wurtzite BP, +2% [0001] uniaxial strain by GFN1-xTB (tight binding) -> volume 12.2 Å3/atom; vs measured: unstrained BP (F-43m): volume 11.68 Å³/atom (diffraction)
ordered AlAs₀.₅Sb₀.₅ (P4̄m2), (001) biaxial strain, ε = -2% by DFT-PBEsol -> theoretical energy gap 0.65 eV
gamma TiAl, at 8 GPa by DFT-PBEsol -> a-axis length 2.743 Å, c 3.951 Å, theoretical density 4.180 g cm⁻³, mean nearest-neighbor separation 2.743 Å, shortest center-to-vertex distance in the Al coordination polyhedron 2.743 Å, longest Al bond length in the first coordination shell 2.769 Å; vs measured: TiAl (tetragonal P4/mmm): a = 2.831, c = 4.067 Å (phase in multiphase Ta-doped Ti-Al alloy, XRD Rietveld refinement); TiAl (γ, tetragonal, P4/mmm) at ambient pressure: density 3.84 g/cm³
ordered Na₀.₂₅Li₀.₇₅ (Fm3̄m) by PET-OMAD-S (machine-learned potential) -> maximum zone-centre phonon frequency ω_max of the modelled cell 268.9 cm-1, mixing energy relative to Li and Na in the Im3̄m structure 38.48 meV/atom
chalcopyrite LiInTe₂ by DFT (LDA) -> volume 31.0 Å3/atom
Ti2TaC3 (P-3m1) by DFT-PBEsol -> theoretical density 8.426 g cm⁻³, mean nearest-neighbor separation 2.168 Å, a-axis length 3.080 Å, c 7.503 Å, avg. NN distance at the Ti site (6 neighbors) 2.165 Å
Au2CuIn (P3m1) by DFT (LDA) -> mean Fermi velocity ⟨vF⟩ 9.800 10⁵ m/s
B1 ZrC, (001)-plane biaxial strain: +3%, cell clamped out of plane by DFT-PBEsol -> in-plane ρλ product 29.68 10⁻¹⁶ Ω m², product of resistivity and electron mean free path along the c direction 33.38 10⁻¹⁶ Ω m², total energy per atom referenced to zero strain 38.95 meV/atom, average in-plane normal stress (+ tensile, − compressive) 15.11 GPa
Al1 N3 Sc1 Y1 (P3m1) by DFT-r2SCAN -> elastic Debye temperature θD 731.8 K
Ge-I by PBE+D3 -> bulk modulus B 58 GPa; vs measured: bulk modulus 77 GPa (diamond structure, single crystal)
C1 Nb1 Si1 W1 (P3m1) by PET-MAD-S 1.6 (machine-learned potential) -> volume 13.1 Å3/atom
As1 Lu1 O4 (I4₁/amd) by PET-OMAD-S (machine-learned potential) -> shear modulus (VRH average) 55.27 GPa, Hill-averaged Young's modulus 143.4 GPa, C11 187.6 GPa, C12 54.01 GPa, C13 76.47 GPa, C33 312.1 GPa